GdF3 (Pnma): calculated and measured properties

### Density
| source | value | notes |
|---|---|---|
| experiment | 7.05 g/cm³ | - |
| experiment | 7.047 g/cm³ | orthorhombic YF3 type, X-ray density, X-ray diffraction |
| experiment | 7 g/cm³ | 293 K |
| r2SCAN | 7.08 g/cm³ | calculated |
| PBEsol | 7.18 g/cm³ | calculated |

### Formation energy
| source | value | notes |
|---|---|---|
| experiment | -1699 kJ/mol, or -4.402 eV/atom | formation enthalpy, 298.15 K, calorimetry |
| experiment | -404 kcal/mol, or -4.38 eV/atom | formation enthalpy, 298 K |
| experiment | -1691 kJ/mol, or -4.381 eV/atom | formation enthalpy, 298 K |
| experiment | -1699 kJ/mol, or -4.403 eV/atom | formation enthalpy, 298.15 K, fluorine bomb calorimetry |
| r2SCAN | -4.412 eV/atom | calculated |
| SevenNet-l3i5 (machine-learned potential) | -4.12 eV/atom | calculated |
| PBEsol | -4.095 eV/atom | calculated |

### Net moment
| source | value | notes |
|---|---|---|
| experiment | 1.75 μB | saturation moment per atom, powder, 2 K, VSM magnetometry |
| N12 | 1.75 μB/atom | calculated |
| TASK | 1.75 μB/atom | calculated |
| PBEsol | 1.75 μB/atom | calculated |
| r2SCAN | 1.75 μB/atom | calculated |
| HSE06 | 1.75 μB/atom | calculated |
| PBEsol+SOC | 1.739 μB/atom | calculated |
| HSEsol | 1.75 μB/atom | calculated |